DFT results

formula & space group & system & measured & theory & remark & result \\
\hline
Ba2Mg2Sb2O & P6_3/mmc, #194 & neutral V(Sb), 42-site supercell & - & DD-RSH-CAM & doubtful & calculated largest gap near EF 0.870 eV; net magnetic moment of the simulation cell (spin only) 0.500 μB; maximum spin magnetic moment on a single atom 0.011 μB \\
Bi2Pt2O7 (bismuth platinate) & Fd-3m, #227 & - & - & optPBE-vdW & - & calculated largest gap near EF 0.761 eV; calculated occupied-unoccupied gap 0.761 eV \\
wurtz-stannite Ag2CdSiS4 & - & - & band gap 2.56 eV (powder, diffuse reflectance) & B3LYP & - & calculated largest gap near EF 2.382 eV; calculated occupied-unoccupied gap 2.382 eV; GH 18.66 GPa; polycrystalline Young's modulus (Hill) 49.88 GPa; VRH Poisson's ratio 0.337 \\
CsRbSn2O3 & R-3m, #166 & - & - & PBEsol & - & calculated largest gap near EF 0.973 eV; calculated occupied-unoccupied gap 0.973 eV \\
SrZnO2 (strontium zincate) & P3_121, #152 & neutral Zn(i), 36-site supercell & SrZnO2 (Pnma): band gap 3.95 eV (nanostructure, optical absorption edge) & r2SCAN+D3(BJ)-ATM & - & calculated largest gap near EF 2.006 eV; calculated occupied-unoccupied gap 2.006 eV \\
InSiTe3 & P-31m, #162 & - & - & GW (G₀W₀@r2SCAN) & - & calculated largest gap near EF 0.903 eV; calculated occupied-unoccupied gap 0.903 eV \\
Al2BP2As & P3m1, #156 & - & - & M08-SO & - & calculated largest gap near EF 3.583 eV; calculated occupied-unoccupied gap 3.583 eV \\
MoPO4 & Cmcm, #63 & neutral Mo(i), 48-site supercell & - & GAM & not the ground state; doubtful & calculated largest gap near EF 0.371 eV; calculated occupied-unoccupied gap 0.137 eV \\
B-divanadium pentoxide & C2/c, #15 & Re(V), site fraction 1/8 & undoped V2O5 (Pmmn): band gap 2.23 eV & PBE0-1/3 & doubtful: the cell isn't fully relaxed & calculated largest gap near EF 3.890 eV; calculated occupied-unoccupied gap 3.890 eV; net magnetic moment of the simulation cell (spin only) 2 μB; maximum spin magnetic moment on a single atom 0.778 μB \\
orthorhombic perovskite scandium orthoaluminate & - & Rh(Sc), site fraction 1/8 & - & HSE06 & - & calculated largest gap near EF 4.008 eV; calculated occupied-unoccupied gap 4.008 eV \\
CsZn4P3 & P4/mmm, #123 & Cd(Zn), site fraction 1/16 & - & CAM-B3LYP & - & calculated largest gap near EF 3.409 eV; calculated occupied-unoccupied gap 3.409 eV \\
h-boron nitride & P6_3/mmc, #194 & Ga(B), Ga doping level: 5.56% & undoped BN (hexagonal, P63/mmc): band gap 6.4 eV (approximate) & r2SCAN+rVV10 & - & calculated largest gap near EF 4.048 eV; calculated occupied-unoccupied gap 4.048 eV \\
ordered ZnSnP0.5Sb1.5 & C2, #5 & Ga(Zn), site fraction 1/8 & - & HSE06 & - & calculated largest gap near EF 0.347 eV; calculated occupied-unoccupied gap 0.000 eV \\
KGaPH & P3m1, #156 & - & - & GW (G₀W₀@r2SCAN) & - & calculated largest gap near EF 3.113 eV; calculated occupied-unoccupied gap 3.113 eV \\
La3NiAlS7 & P6_3, #173 & - & - & r2SCAN & not the ground state & calculated largest gap near EF 1.318 eV; calculated occupied-unoccupied gap 1.318 eV \\
ordered Cd0.4Zn0.6Te & Cm, #8 & neutral H(i), 30-site supercell & Cd0.4Zn0.6Te (alloy, zinc blende, F-43m): optical gap 1.7 eV (film, direct; thermally evaporated, annealed at 400 C in Ar, UV-VIS-NIR spectroscopy) & HSE06 & - & calculated largest gap near EF 1.184 eV; calculated occupied-unoccupied gap 1.184 eV; net magnetic moment of the simulation cell (spin only) 1 μB \\
SrZrP2O8 & P-1, #2 & - & - & HSE06 & - & calculated largest gap near EF 6.127 eV; calculated occupied-unoccupied gap 6.127 eV \\
Ag3AsS4 (silver tetrathioarsenate) & Pmn2_1, #31 & Sb(Ag) (site 1 of 2), site fraction 1/12 & - & evGW0@r2SCAN & - & calculated largest gap near EF 1.933 eV; calculated occupied-unoccupied gap 1.933 eV \\
In7P6As & Cm, #8 & - & - & HSE06 & - & calculated largest gap near EF 1.185 eV; calculated occupied-unoccupied gap 1.185 eV \\
ordered Ga0.4Al0.6N & C2/m, #12 & O(N) (site 2 of 3), site fraction 1/20 & Ga0.4Al0.6N (alloy, P63mc): band gap 5.0 eV (film, 10 K, band-edge photoluminescence peak) & HSE06 & - & calculated largest gap near EF 3.630 eV; calculated occupied-unoccupied gap 0.000 eV \\
Pb3Ga3Ge2SbO14 & P321 & - & - & DD-r2SCANH & - & calculated largest gap near EF 4.799 eV; calculated occupied-unoccupied gap 4.799 eV \\
beta-InSe & P63/mmc & Cd substituting for In, 1 in 16 & InSe (P63/mmc): band gap 1.34 eV (as the energy of the lowest free exciton, at 17 K, by optical absorption, on a single crystal) & HSE06+D3(BJ) & - & calculated largest gap near EF 0.820 eV; calculated occupied-unoccupied gap 0.000 eV \\
MgCd3Hg3Te7 & Cm, #8 & Sb(Te) (site 2 of 7), site fraction 1/21 & - & HSE06 & - & calculated largest gap near EF 0.574 eV; calculated occupied-unoccupied gap 0.000 eV \\
ordered Hg0.375Zn0.625S0.875Se0.125 & P3m1, #156 & neutral V(Zn) (site 5 of 5), 48-site supercell & - & CAM-B3LYP & doubtful: the run may have ended in a false, metastable or unconverged electronic or spin state & calculated largest gap near EF 2.085 eV; calculated occupied-unoccupied gap 0.000 eV; net magnetic moment of the simulation cell (spin only) 0.000 μB; maximum spin magnetic moment on a single atom 0.122 μB \\
Al3N2P & Cm & - & - & HSE06 & - & calculated largest gap near EF 0.965 eV; calculated occupied-unoccupied gap 0.965 eV \\
YSiTe3 & P-31m, #162 & - & - & DD-r2SCANH & - & calculated largest gap near EF 1.801 eV; calculated occupied-unoccupied gap 1.801 eV \\
CuPbAsS3 & Pmn2_1, #31 & Cl(S) (site 3 of 4), site fraction 1/12 & undoped CuPbAsS3 (Pmn21): band gap 1.33 eV (295 K) & BLYP & - & calculated largest gap near EF 0.239 eV; calculated occupied-unoccupied gap 0.239 eV \\
GaTaO4 (gallium orthotantalate) & I4_1md, #109 & neutral Ta(Ga), 48-site supercell & undoped GaTaO4 (P2/c): band gap 4.61 eV (powder, diffuse reflectance) & RS-DDH & - & calculated largest gap near EF 2.887 eV; calculated occupied-unoccupied gap 1.642 eV \\
CuSiO3 (copper(II) metasilicate) & Pmma, #51 & Li(Si), Li doping level: 12.5% & undoped CuSiO3 (dehydrated dioptase, R-3): band gap 3.52 eV (powder, 300 K, UV-VIS reflectance) & PBE0 & not the ground state & calculated largest gap near EF 1.816 eV; calculated occupied-unoccupied gap 1.270 eV; net magnetic moment of the simulation cell (spin only) 7 μB; maximum spin magnetic moment on a single atom 0.785 μB \\
hexagonal yttrium sesquioxide & P-3m1, #164 & Ba(Y), site fraction 1/18 & undoped Y2O3 (cubic, Ia-3): band gap 5.6 eV & RS-DDH & doubtful: the k-mesh, or the interpolation on it, may be too coarse & calculated largest gap near EF 5.447 eV; calculated occupied-unoccupied gap 0.767 eV \\
CrGaB2O6 & R-3, #148 & Si(B), site fraction 1/8 & - & HSE06 & doubtful & calculated largest gap near EF 1.920 eV \\
Cd3Hg4ZnS8 & Pm & Ag substituting for Cd (site 3 of 3), 1 in 6 & - & PBEsol & - & calculated largest gap near EF 0.209 eV; calculated occupied-unoccupied gap 0.000 eV \\